DFT results

PBE0@PBE gives vacancy-ordered double perovskite Cs₂SnCl₆ (+2% (001) biaxial strain, out-of-plane dimension fixed) a computed energy band gap of 4.76 eV. Experiment gives unstrained Cs2SnCl6 (Fm-3m) an optical gap of 4.66 eV (diffuse reflectance).
GGA-PBEsol predicts that CuMn₂AsSe₄ (No. 8) has a unit cell dimension a of 13.89 Å, a b of 4.032 Å, a lattice constant c of 6.452 Å, a crystal density of 5.204 g/cc, a mean nearest-neighbour (NN) spacing of 2.405 Å and a ∠(a, c) of the conventional cell of 94.90 °.
GGA-PBE gives CaCo₃Si₆ (No. 63) a unit cell dimension a of 6.859 Å, a b of 22.28 Å and a lattice constant c of 3.822 Å.
HSE gives MgZnO₂ (No. 6) a computed energy band gap of 3.36 eV. In the lab, MgZnO2 (alloy, P63mc) shows a band gap of 4.5 eV (film).
GGA-PBEsol gives Pb2ZrTiO6 (Amm2) (+1% uniaxial strain along [100]) (remark: doubtful) an electron effective mass m* of 0.46 mₑ.
DFT-LDA predicts that pyrite-type CuS₂ (-3% uniaxial strain parallel to [111]) has an average DOS within approximately ±0.4 eV of the Fermi level of 0.494 states/eV per atom.
GGA-PBEsol gives BiPO₄ (No. 63) a ΔEf of -2.01 eV/atom. As measured, BiPO4 (monoclinic, P21/c) has a formation enthalpy of -1173 kJ/mol.
PET-MAD-S 1.6 (machine-learned potential) predicts that MgBi2SnO6 (Cm) (at 2.5 GPa) has a cell volume per atom of 13.5 Å3/atom.
SevenNet-0 (machine-learned potential) gives cubic SrTiO₃ (No. 221) a Voigt–Reuss–Hill shear modulus of 98.94 GPa, a Young's modulus (Voigt–Reuss–Hill average) of 247.8 GPa, an elastic tensor component C11 of 302.1 GPa, an elastic tensor component C12 of 99.18 GPa, an elastic tensor component C44 of 97.28 GPa and a polycrystalline Poisson's ratio ν (Hill average) of 0.252. Measurements on it find a shear modulus of 116.8 GPa, a Young's modulus of 267 GPa, a C11 of 316 GPa (cubic perovskite), a C12 of 102.5 GPa (cubic perovskite, single crystal, 295 K), a C44 of 125 GPa (cubic perovskite, resonant ultrasound spectroscopy) and a Poisson's ratio of 0.23.
GGA-PBE gives Mg₂AuIn (No. 25) (biaxially strained by -2% in the (010) plane) (remark: doubtful) a strain-induced change in total energy of 4.092 meV per atom.
SCAN gives Cu₂AuAl (No. 216) a computed energy band gap of 0.00 eV.
PBE+U gives La₃CoSnO₈ (No. 63) a total magnetic moment per atom of 0.00 μ_B/atom.
r²SCAN gives ThHg₂ (No. 194) (biaxially strained by -3.6% in the (101̄0) plane) (remark: without LO-TO splitting) a highest Γ-point phonon frequency of 135 cm⁻¹.
MEAM (force field) gives PtCu₂ (No. 12) (biaxially strained by +3% in the (001) plane) a strain-induced change in total energy of 14.85 meV per atom and an average in-plane stress (σxx + σyy)/2 (tensile > 0) of 5.968 GPa.
GGA-PBE gives SiO₂ (No. 82) a unit cell dimension a of 8.839 Å, a lattice constant c of 5.060 Å, a crystal density of 2.019 g/cc and a mean nearest-neighbour (NN) spacing of 1.635 Å. In experiments on SiO2 (hexagonal quartz-like), the density is 2.65 g/cm³.
GGA-PBEsol predicts that α-Cr₂O₃ has a cell volume per atom of 9.3 Å3/atom. Measurements on Cr2O3 (R-3c) find a volume of 9.64 Å³/atom (diffraction).